First-principles data

compound  space group  theory  result  observed
RbCuCl2  C2/c, No. 15  HSE06 under pressure (with r2SCAN+rVV10's cells and pressures)  derivative of the minimum direct HSE06 bandgap with respect to ln V -2.23 eV  -
Mg2Cr3MoO8  R-3m, No. 166  DFT (r2SCAN)  highest magnetic moment on any atom 2.40 Bohr magnetons; saturation magnetisation μ_0M_s 0.47 T; energy by which FM order is favored over the best competing order -117 meV per magnetic atom  -
BaCu2O4  I4_1/a, No. 88  DFT (r2SCAN)  formation energy from the elements -1.40 eV atom⁻¹  -
MnCoSi  P-62m  DFT (r2SCAN)  mean atomic volume 12.0 Å³/atom  MnCoSi (Pnma): volume 12.27 Å³/atom (diffraction)
Cs7Co2O6(O2)2  Fmmm  r2SCAN+U  mean atomic volume 23.3 Å³/atom  -
LuGaO3  R-3  hybrid DFT (HSE06)  calculated minimum direct band gap 5.78 eV  -
Ba3Hf2O7  I4/mmm, No. 139  HSE06 with spin-orbit coupling  calculated energy gap 5.17 eV  -
AlPO4·H2O  P1, No. 1  DFT (r2SCAN)  high-frequency dielectric constant ε∞ (r2SCAN) 2.28  -